DFT results

V_La^{0} (site 2 of 2) in ScLa3O6 [Amm2, orthorhombic] (30-atom cell) was studied in AM05, where its largest local spin magnetic moment μ_spin equals 0.538 Bohr magnetons.
V2NiMnO7 [C2, monoclinic] was studied in DFT (PBEsol) (remark: not the ground state), where its largest local spin magnetic moment μ_spin equals 3.813 Bohr magnetons and its formation energy referenced to the C2/m phases of Ni2V2O7 and Mn2V2O7 equals -3.956 meV per atom.
P_O in Fr4OCl2 [I4/mmm, tetragonal] (1 in 5) was studied in HSE06 hybrid DFT (remark: doubtful: differences from other cells or methods may come from unequal k-meshes, smearings or other settings), where its largest local spin magnetic moment μ_spin equals 0.319 Bohr magnetons.
Within DFT (PBEsol), AlFeRuTa(110) surface [F-43m, cubic] (4.2 Å film) is found to have a largest local spin magnetic moment μ_spin of 0.586 Bohr magnetons.
Within rVV10, an atomically thin sheet of orthorhombic copper metagermanate (2 layers) (remark: not the ground state) is found to have a largest local spin magnetic moment μ_spin of 0.638 Bohr magnetons.
Within r2SCAN meta-GGA, Cr substituting for Si in Lu2Si2O7 [C2/m] (1 in 6) (remark: doubtful: two programs disagree under PBEsol) is found to have a largest local spin magnetic moment μ_spin of 1.609 Bohr magnetons.
CuO2F2 [C2/m] was studied in rVV10, where its largest local spin magnetic moment μ_spin equals 0.705 Bohr magnetons.
Within HSE06 hybrid DFT, Cu4O3 [I41/amd] is found to have a largest local spin magnetic moment μ_spin of 0.693 Bohr magnetons. Experimentally, it has an ordered moment of 0.46 μB (for Cu, on Cu²⁺, the only magnetic site, by neutron diffraction, on a natural single crystal).
Cr_Tl^{0} in PbCr2Tl2O8 [R-3m, rhombohedral] (26-atom cell) was studied in r2SCAN meta-GGA (remark: doubtful), where its largest local spin magnetic moment μ_spin equals 2.310 Bohr magnetons.
Within sX-LDA, orthorhombic perovskite RhSmO3 is found to have a largest local spin magnetic moment μ_spin of 4.842 Bohr magnetons.
Co2Te2ClBr [Pmm2, orthorhombic] was studied in DFT-LDA, where its largest local spin magnetic moment μ_spin equals 0.000 Bohr magnetons.
V_O^{0} in TaFeSr2O6 [Fm-3m, cubic] (30-atom cell) was studied in r2SCAN meta-GGA (remark: not the ground state; doubtful: the run may have ended in a false, metastable or unconverged electronic or spin state), where its largest local spin magnetic moment μ_spin equals 3.859 Bohr magnetons.
Within r2SCAN meta-GGA, a film with its surfaces parallel to the (010) planes of VCa2O4 (about 14 Å thick (on the ordered crystal's own axes), with Pb for the outermost Ca) is found to have a largest local spin magnetic moment μ_spin of 1.005 Bohr magnetons.
CoLaPoO6(11-20) surface [P312, trigonal] (5.2 Å film) was studied in HISS, where its largest local spin magnetic moment μ_spin equals 1.237 Bohr magnetons.
cobalt(II) pyrovanadate(010) surface [C2/m, monoclinic] (12.7 Å film) was studied in r²SCAN+rVV10, where its largest local spin magnetic moment μ_spin equals 2.595 Bohr magnetons.
Within HSE06 hybrid DFT, Ta_Ca (site 2 of 2) in two-layer pseudowollastonite (monocalcium silicate) [C2/c, monoclinic] (1 in 6) (remark: doubtful: two programs disagree under PBEsol) is found to have a largest local spin magnetic moment μ_spin of 1.496 Bohr magnetons.